alpha-ferric oxide in #167 | DFT (PBE) | mean atomic volume 10.2 Å^3/atom; vs experiment: volume 10.09 Å³/atom (diffraction)
strontium calcium titanium oxide SrCaTi2O6 in #121 | TPSS | mean atomic volume 11.7 Å^3/atom
Li4CS6O in #157 | DFT (PBE) | mean atomic volume 15.8 Å^3/atom
HfSiO4 in Cmmm, at 3 GPa | PET-OMAD-S (machine-learned potential) | mean atomic volume 10.0 Å^3/atom; vs experiment: HfSiO4 (I41/amd) at ambient pressure: volume 10.73 Å³/atom (diffraction)
yttrium zinc antimonide Y2Zn3Sb4 in #215, at 1 GPa | DFT (PBE) | mean atomic volume 32.3 Å^3/atom
silver lutetium oxide AgLuO2 in #141 | DFT (PBE) | mean atomic volume 14.2 Å^3/atom
anhydrite II (calcium sulfate) | DFT (r2SCAN) | mean atomic volume 12.7 Å^3/atom; vs experiment: volume 12.72 Å³/atom (diffraction)
B2Al3P4As in #160 | DFT (r2SCAN) | mean atomic volume 17.4 Å^3/atom